Q: What does r2SCAN give for trigonal PuCs2Cl6 [P-3m1]?
A: The V/N is 33 A^3/atom.
Experiment gives it a volume of 32.26 Å³/atom (diffraction).

Task: estimate the r2SCAN+D3(BJ)-ATM result for triclinic C6H5ClN2 [P-1] (under an applied pressure of 2 GPa).
Answer: V/N 10 A^3/atom
In the lab, C6H5ClN2 (P-1) at ambient pressure shows a volume of 12.61 Å³/atom (123 K, diffraction).

Task: estimate the PBEsol result for tetragonal Cu8Pd [I4/mmm] (+2.4% uniaxial strain parallel to [001]).
Answer: V/N 12 A^3/atom

Task: estimate the MACE-MPA-0 (machine-learned potential) result for tetragonal ZnPdLa2P2O2 [P-4m2].
Answer: V/N 18 A^3/atom

Task: estimate the PET-MAD-S 1.6 (machine-learned potential) result for tetragonal ZrGe5N8 [I-4].
Answer: V/N 12 A^3/atom

Task: estimate the PET-OMat-S (machine-learned potential) result for MgLa4Ag2Zn [R-3m] (+0.5% uniaxial strain along [0001]).
Answer: V/N 29 A^3/atom

Q: What does PBEsol give for trigonal In2CrZr3C2 [P3m1]?
A: The V/N is 17 A^3/atom.

Q: What does rVV10 give for tetragonal Sn3CdO4 [I4mm]?
A: The V/N is 18 A^3/atom.